Calculated properties

Crystal & Space group & System & Functional & Remark & Result & observed \\
\hline
orthorhombic GeSiO$_4$ & #65 & +3% biaxial strain in the (001) plane, other dimensions held & RPBE & - & calculated minimum vertical band gap 2.299 eV & - \\
cubic Ti$_4$CuLiS$_8$ & #216 & +2% uniaxial strain along [111], other dimensions held & GFN1-xTB (tight binding) & - & average DOS within approximately ±0.4 eV of the Fermi level 0.928 states/eV per atom; ΔE vs. the undeformed cell 2.579 meV per atom; uniaxial stress σ (positive in tension) 2.167 GPa & - \\
tetragonal AlGaScN$_3$ & #107 & - & PET-MAD-S 1.6+D3(BJ) (machine-learned potential) & - & Voigt–Reuss–Hill shear modulus 167.4 GPa; E$_{VRH}$ 404.7 GPa; elastic stiffness coefficient c$_{11}$ 486.0 GPa; elastic stiffness coefficient c$_{12}$ 52.65 GPa; elastic stiffness coefficient c$_{13}$ 154.6 GPa; elastic stiffness coefficient c$_{33}$ 390.4 GPa & - \\
tetragonal Lu$_2$AsPO$_8$ & #119 & -0.8% biaxial strain in the (100) plane & GGA-PBEsol & - & calculated minimum vertical band gap 4.292 eV & - \\
orthorhombic PbSe & #63 & +2.4% uniaxial strain along [100], other dimensions held & rev-vdW-DF2 & - & calculated minimum vertical band gap 0.817 eV & unstrained PbSe (rocksalt, Fm-3m): smallest direct gap 0.29 eV (300 K, direct) \\
monoclinic Mo$_3$NbC$_2$N$_2$ & #6 & - & optB88-vdW & - & calculated electronic band gap 0.00 eV & - \\
monoclinic Sn$_2$CdGeO$_4$ & #8 & - & HSE06@PBE & - & calculated electronic band gap 1.25 eV & - \\
α-LiAlO2 & R-3m & -0.75% biaxial strain in the (0001) plane & PBEsol+D3(BJ) & doubtful & orientationally averaged effective hole mass (harmonic average) 1.661 mₑ & - \\
orthorhombic ZnCdSSe & #25 & - & r²SCAN & - & softest optical mode frequency at q = 0 (negative if unstable) 61.86 cm-1; average ε$_∞$ 6.006; polarization-averaged long-wavelength refractive index 2.451 & - \\
cubic MoZnBa$_2$O$_6$ & #225 & at 16 GPa & GGA-PBE & without LO-TO splitting & highest-frequency Γ mode without LO–TO splitting 828 cm-1 & MoZnBa2O6 (Fm-3m) at ambient pressure: highest zone-centre phonon 785 cm⁻¹ (powder, Raman) \\
rhombohedral GaInSc$_2$O$_6$ & #146 & -0.75% biaxial strain in the (0001) plane & GGA-PBE & doubtful & orientationally averaged effective hole mass (harmonic average) 1.924 mₑ & - \\
cubic SnSe & #225 & on the lattice of GeSe & PET-OMat-S (machine-learned potential) & - & elastic stiffness coefficient c$_{11}$ 264.7 GPa; elastic stiffness coefficient c$_{12}$ 15.18 GPa; elastic stiffness coefficient c$_{44}$ -7.06 GPa & - \\
trigonal MoWSe$_2$Te$_2$ & #156 & -0.5% biaxial strain in the (0001) plane & r²SCAN+rVV10 & - & calculated electronic band gap 0.71 eV & - \\
orthorhombic NbTaP$_2$ & #25 & - & SCAN & - & volume per atom 15.7 Å3/atom & - \\
hexagonal SnAl$_3$Ga$_2$Eu$_5$ & #187 & - & PBE+U & - & volume per atom 27.3 Å3/atom & - \\
2H-InAgO$_2$ & #194 & -3% biaxial strain in the (0001) plane, other dimensions held & GGA-PBE & - & ΔE vs. the undeformed cell 21.25 meV per atom; mean in-plane normal stress in the tension-positive convention -7.573 GPa & - \\
monoclinic Gd$_2$SeCl$_4$ & #15 & - & PBE+U & - & net magnetization 0.00 μ_B/atom & - \\
rock-salt SnS & - & -1% biaxial strain in the (001) plane & SevenNet-l3i5 (machine-learned potential) & - & ΔE vs. the undeformed cell 2.214 meV per atom; mean in-plane normal stress in the tension-positive convention -1.451 GPa & - \\
LuDyFe4 & F-43m & -2.4% biaxial strain in the (001) plane & MACE-MPA-0 (machine-learned potential) & - & volume per atom 15.4 Å3/atom & - \\
InAl2NP2 & I-4m2 & - & LDA & doubtful: the gap is so narrow that the bands may be inverted & orientationally averaged effective hole mass (harmonic average) 0.178 mₑ & - \\
orthorhombic Co$_2$NbHfSi$_2$ & #26 & - & GGA-PBE & - & volume per atom 13.9 Å3/atom & - \\
trigonal W$_2$NiNaO$_8$ & #164 & - & PBE+U & - & net magnetization 0.08 μ_B/atom & - \\
rhombohedral B$_2$NAs & #160 & - & PET-OMat-S (machine-learned potential) & - & volume per atom 9.9 Å3/atom & - \\
orthorhombic PdZrGe$_2$ & #26 & - & GGA-PBEsol & - & enthalpy of formation -0.51 eV per atom & - \\